With r2SCAN meta-GGA, we obtain for AgAl3 (P-6m2, #187) a volume of 16.3 Å³ per atom.
With DFT-LDA, we obtain for L12 Pt3Sn (P = 12 GPa) a density of states within about 0.2 eV of the Fermi level of 0.286 states/eV per atom and a mean Fermi velocity of 3.343 10⁵ m/s.
With r2SCAN meta-GGA, we obtain for ScAuC (P6_3mc, #186) (remark: doubtful) an electron effective mass of 0.33 electron masses.
Calculations on fluorite cadmium difluoride (Fm-3m, #225) with DFT (PBEsol) yield a volume of 13.1 Å³ per atom. Experimentally, CdF2 (Fm-3m) has a volume of 13.03 Å³/atom (diffraction).
Calculations on c-boron monoarsenide (P = 3 GPa) with PBE+D3(BJ) yield an electron effective mass of 0.29 electron masses.
Calculations on zinc blende ZnS (under biaxial strain of +1.6% in the (001) plane) with DFT (PBEsol) yield a longitudinal speed of sound in a polycrystal of 5.398 km/s, a transverse speed of sound in a polycrystal of 2.871 km/s and an elastic Debye temperature of 355.6 K. In the lab, unstrained ZnS (F-43m) shows a transverse speed of sound of 2.78 km/s (from the shear modulus and density). In the lab, unstrained ZnS (sphalerite, F-43m) shows a longitudinal speed of sound of 5.38 km/s (isotropic polycrystalline average). In the lab, unstrained ZnS (zincblende, F-43m) shows a Debye temperature of 315 K.
Calculations on B2 IrAl (P = 6 GPa) with AM05 yield a volume of 13.0 Å³ per atom.
With GW (G0W0@PBE), we obtain for AlBAs2 (P-4m2, #115) (under biaxial strain of +1% in the (001) plane) a calculated smallest direct gap of 1.256 eV.
Calculations on InAl2P3 (P3m1) (on the lattice of GaAl2P3) with HSE06@PBE yield a calculated band gap of 1.73 eV.
With DFT (PBEsol), we obtain for MoCu2Al (F-43m) a lowest optical phonon at the zone centre (negative if imaginary) of 171.0 cm⁻¹.
Calculations on Pd3Rh (Pm-3m, #221) with DFT (PBEsol) yield a volume of 14.3 Å³ per atom.
With r2SCAN meta-GGA, we obtain for Si2N2O (Cmc21) (at 12 GPa) a hole mass (harmonic mean over directions) of 1.400 m_e.